Compound  Symmetry  System  Theory  Remark  Result  lab value
BaRh2Zn intermetallic  R-3m  -  MS-PBEl  -  V/N 24 Å³ per atom  -
ZnSiAs2  R3m  at 6 GPa  HSE06  -  DOS within ~0.2 eV of EF 0.042 states/eV per atom  -
Cd5SSe2Te2  R3m  -  HSE06  -  DOS within ~0.2 eV of EF 0.133 states/eV per atom  -
HgIn4P4Se  R3m  -  vdW-DF-C09  doubtful: the gap is so narrow that the bands may be inverted  me* 0.03 m_0  -
ZrPd3 intermetallic  Pm-3m  -  r2SCAN  -  V/N 16 Å³ per atom  ZrPd3 (P63/mmc): volume = 15.74 Å³/atom (diffraction)
Ga5Al2SbAs6  R3m  -  PBEsol  without LO-TO splitting  highest Γ-point phonon frequency 368 cm⁻¹  -
BaRhPO6  P312  -  HISS  -  magnetization M 0.2 μB/atom  -
ordered W0.4Mo0.6  I4/mmm  -  r2SCAN  -  V/N 16 Å³ per atom  -